DFT results

Al4AuCu intermetallic [I422, no. 97], on the lattice of Mg4AuCu / DFT-PBEsol / lowest optical phonon at the zone centre (negative if imaginary) 58.15 cm⁻¹
Fr3ScF6 (francium scandium fluoride) [I4/m, no. 87] / PET-MAD-S 1.6+D3(BJ) (machine-learned potential) (remark: without LO-TO splitting) / highest zone-center phonon frequency 460 cm-1
InGaAlSb3 (indium gallium aluminum antimonide) [Cm, no. 8] / DFT-PBEsol / shear modulus (Hill average) 26.01 GPa / Young's modulus (Hill average) 66.22 GPa / highest zone-centre vibration of the computed cell 311.9 cm⁻¹ / energy of mixing from Ga2AlSb3 and In2AlSb3 in the Cm structure 4.107 meV/atom / Poisson's ratio (Hill average) 0.273 / Vickers hardness (empirical estimate) 3.927 GPa
AsF4 [P1, no. 1], at 6 GPa / rVV10 / calculated band gap 4.22 eV
V8Rh [I4/mmm], +2.4% uniaxial strain along [001], other dimensions held / DFT-r2SCAN (remark: without LO-TO splitting) / highest zone-center phonon frequency 319 cm-1
ScSi2 [Cmcm] / DFT-HSE06 / volume 16.6 Å³/atom; vs lab value: ScSi2 (P6/mmm): volume 14.97 Å³/atom (diffraction)
Mn3Fe5 intermetallic [R32, no. 155] / PBEsol+DMFT / largest lasting moment of a d shell in the paramagnet 3.247 μB / largest instantaneous moment of a d shell 3.490 μB
SrRuTeO6 [P312], -0.8% uniaxial strain along [0001] / BEEF-vdW / volume 14.7 Å³/atom
CuZnVO4 (copper zinc vanadium oxide) [Cmcm, no. 63] / DFT-r2SCAN / formation energy -1.84 eV/atom
HfPtAu2 [P4/mmm] / DFT-HSE06 / density of states within about 0.2 eV of the Fermi level 0.681 states/eV per atom / mean Fermi velocity 4.155 10⁵ m/s / shear modulus (Hill average) 5.79 GPa / Young's modulus (Hill average) 17.19 GPa / elastic constant C11 197.5 GPa / elastic constant C12 188.3 GPa
RuAl2 intermetallic [I4/mmm, no. 139] / PET-OMAD-S (machine-learned potential) / formation energy -0.66 eV/atom
In3Ga2Al2Sb7 (indium gallium aluminum antimonide) [R3m, no. 160] / rVV10 (remark: doubtful: it includes the strain energy of another functional's geometry) / formation energy -0.09 eV/atom
Mg3Al2O6 (magnesium aluminum oxide) [R3m, no. 160] / DFT-r2SCAN / volume 10.4 Å³/atom
L1₁-ordered CuPt / PBEsol+SOC / density of states within about 0.2 eV of the Fermi level 0.442 states/eV per atom
Ru3Ni2Al5 [P4/mmm] / optB88-vdW / formation energy -0.66 eV/atom
rock-salt CdO, +0.8% biaxial strain in the (001) plane / HISS / calculated band gap 1.79 eV; vs lab value: unstrained CdO (Fm-3m): band gap 0.84 eV (100 K, thermoreflectance)
RbLaSnBr6 [P312], +1% biaxial strain in the (11-20) plane / DFT-HSE06 / calculated band gap 4.32 eV
TaPt intermetallic [P4/mmm, no. 123] / PBEsol+SOC / calculated band gap 0.00 eV; vs lab value: TaPt (phase not stated): band gap 0 eV (a metal, no gap)
Mg3Ir2Cu intermetallic [Cmmm, no. 65] / PET-OMat-S (machine-learned potential) / shear modulus (Hill average) 56.27 GPa / Young's modulus (Hill average) 145.5 GPa / Poisson's ratio (Hill average) 0.293 / longitudinal speed of sound in a polycrystal 4.500 km/s / transverse speed of sound in a polycrystal 2.435 km/s / elastic Debye temperature 326.7 K
NaAu2Cl3 [I4/mmm] / HSEsol / calculated smallest direct gap 3.205 eV
GeSi [P3m1, no. 156] / DFT-HSE06 / volume 21.4 Å³/atom
Ge3O8Ti [P-4m2, no. 115] / DFT-PBEsol (remark: doubtful: the cell and its end members may not have kept one structure) / energy of mixing from TiO2 and GeO2 in the Fd-3m structure -27.76 meV/atom
Cd3Mg2S3Se2 [R3m, no. 160], +3% biaxial strain in the (0001) plane / DFT-r2SCAN / lowest optical phonon at the zone centre (negative if imaginary) 29.06 cm⁻¹
Ti3In intermetallic [I4/mmm, no. 139] / DFT-r2SCAN / lattice constant a 4.052 Å / lattice constant c 8.771 Å / density 5.961 g/cm³ / mean distance to the nearest neighbour 2.865 Å / shortest distance from Ti to its first shell of neighbours 2.865 Å / longest distance from Ti to its first shell of neighbours 2.985 Å
KLaBaF6 (potassium lanthanum barium fluoride) [P3, no. 143] / DFT-r2SCAN (remark: doubtful) / formation energy -4.08 eV/atom
Ti6AgSn2 intermetallic [P-62m, no. 189] / DFT-r2SCAN / volume 18.4 Å³/atom
ZnNi [R-3m] / PBEsol+DMFT / largest lasting moment of a d shell in the paramagnet 0.130 μB / largest instantaneous moment of a d shell 0.944 μB / mass enhancement of the quasiparticles 1.493
AsGa5P3Sb [R3m, no. 160] / MACE-MPA-0 (machine-learned potential) / volume 23.0 Å³/atom
MgTaN2 (magnesium tantalum nitride) [P4/mmm, no. 123] / DFT-r2SCAN / lattice constant a 3.084 Å / lattice constant c 4.262 Å / density 9.554 g/cm³ / mean distance to the nearest neighbour 2.131 Å
MgNbI4 (magnesium niobium iodide) [R-3m, no. 166] / HSE06+D3(BJ) (remark: doubtful: a missing or small moment may come from starting with too little spin, or none) / density of states within about 0.2 eV of the Fermi level 0.327 states/eV per atom
Hf2SnN (hafnium tin nitride) [R-3m, no. 166] / DFT-HSE06 / bulk modulus 155 GPa
MgSe2Sn4Te3 [R3m, no. 160] / DFT-PBEsol (remark: without LO-TO splitting) / highest zone-center phonon frequency 206 cm-1